1. Li3CaLaAu2Te2 (space group No. 129): DFT (r2SCAN) density ρ 6.83 g/cm³, cohesive energy 3.50 eV per atom, N(E_F) 0.387 per eV per atom
2. ScZrN2 (space group No. 131): DFT (r2SCAN) volume 12 A^3/atom
3. tetragonal Zr2Fe: DFT (r2SCAN) computed bandgap energy 0.0 eV; vs experiment: band gap = 0 eV (a metal, no gap)
4. PtS2 (space group P63mc): hybrid DFT (HSE06) computed bandgap energy 1.6 eV; vs experiment: PtS2 (P-3m1): band gap = 0.95 eV (layer-type structure)
5. RhCuAl2 (space group No. 225): DFT (r2SCAN) ΔE_f -0.7 eV per atom
6. Tl2TiO3 (space group No. 62), temperature: 300: r2SCAN+U phonon thermal conductivity κ_ph in the direction where it is highest, from the Boltzmann equation with r2SCAN+U at room temperature 1.64 W m⁻¹ K⁻¹, r2SCAN+U BTE mean phonon thermal conductivity at room temperature neglecting phonon-isotope scattering 1.12 W m⁻¹ K⁻¹, relative weight of four-phonon processes in the scattering of heat-conducting phonons at room temperature (r2SCAN+U Boltzmann transport) 17.4 %, Λ_50 (r2SCAN+U phonon BTE, 300 K) 6.0 nm, r2SCAN+U phonon thermal conductivity in the a direction at room temperature from Boltzmann transport theory 0.82 W m⁻¹ K⁻¹, κ_lat,b (300 K, BTE, r²SCAN+U) 1.64 W m⁻¹ K⁻¹
7. LiBeSb (0001) (space group No. 160): r2SCAN+rVV10 specific surface energy 0.7 J/m2
8. C12H14BN (space group No. 1): G0W0 from r2SCAN, before the exciton one-shot GW bandgap before subtracting the exciton binding energy 3.46 eV
9. Sc2TeSe2 (space group Immm): r2SCAN+rVV10 computed bandgap energy 0.9 eV
10. Ca2(O2)F2 (space group No. 194): r2SCAN+rVV10 density ρ 3.08 g/cm³, energy above the convex hull of competing phases 87 meV per atom, cohesive energy 5.15 eV per atom
11. LiGa3Sb2S2 (space group No. 115): DFT (r2SCAN) ΔE_f -0.6 eV per atom
12. MnAg4 (space group I4/m): DFT (r2SCAN) maximum on-site magnetic moment 4.32 μB, μ_0M_s 0.60 T, absolute DOS spin polarization at E_F 15 %, energy change from FM to the most stable non-FM ordering 65 meV per magnetic atom
13. CaCr2O4 (space group No. 11): a learned potential, harmonic, on a structure that the potential relaxed and DFT didn't frequency of the softest zone-centre optic mode with a machine-learning interatomic potential (negative when imaginary) 147 cm^-1, ω_max(Γ) (MLIP, no LO-TO splitting) 616 cm^-1, lowest vibrational wavenumber among modes that double the unit cell (machine-learned force field, negative when imaginary) 58 cm^-1, most negative phonon frequency (MLIP, 0 if no imaginary modes) 0 cm^-1, phonon ω_max (MLIP) 690 cm^-1, average phonon frequency from a machine-learning interatomic potential 396 cm^-1
14. BaBeI4 (space group No. 62): r2SCAN+rVV10 magnetic moment 0.0 μ_B/atom
15. K2SrBeI4Br2 (space group No. 36): DFT (r2SCAN) density ρ 3.55 g/cm³, energy above the convex hull of competing phases 26 meV per atom, cohesive energy 3.10 eV per atom
16. BiTaTeO6 (space group No. 33): hybrid DFT (HSE06) computed minimum direct band gap 4.22 eV
17. BiSb3Te6 (space group No. 166), temperature: 600, bands: hse06, carriers: holes, doping: 19: strained cells' stresses (r2SCAN+rVV10) input longitudinal modulus for the AMSET calculation 57 GPa
18. Pd5Au2O8 (42-1) (space group No. 12): DFT (r2SCAN) E_vac − E_F 5.8 eV
19. ordered Nb3Sn0.25Ge0.75 (space group No. 202): r2SCAN, harmonic lowest zone-centre optical mode frequency calculated with r2SCAN (negative if imaginary) 49 cm^-1, ω_max(Γ) (r2SCAN, no LO-TO splitting) 223 cm^-1, lowest wavenumber of the cell-doubling phonons calculated with r2SCAN (negative if imaginary) 65 cm^-1, most negative vibrational frequency with the r2SCAN meta-GGA (0 if all frequencies are real) 0 cm^-1, highest frequency in the r²SCAN phonon dispersion 223 cm^-1, r²SCAN mean phonon frequency 148 cm^-1
20. Mo2NH2 (space group No. 43): DFT (r2SCAN) magnetic moment 0.0 μ_B/atom
21. BaGeSi (space group No. 156): DFT (r2SCAN) magnetic moment 0.0 μ_B/atom
22. MgZnBe2Te4 (space group No. 82): DD-r2SCANH with spin-orbit coupling E_g^dir − E_g (DD-r2SCANH) 0.00 eV
23. ordered PtSe0.5S0.5 (space group No. 115): DFT (r2SCAN) ΔE_f -0.4 eV per atom
24. Sc4O5 (space group No. 87), spin-orbit: if heavy: phonons alone in r2SCAN, at 300 K intrinsic (phonon-limited) resistivity ρ_e-ph at room temperature (r²SCAN plus SOC correction, if any) 29.95 μΩ-cm, electron λ_mfp (300 K, r2SCAN, any SOC correction applied) 5.1 nm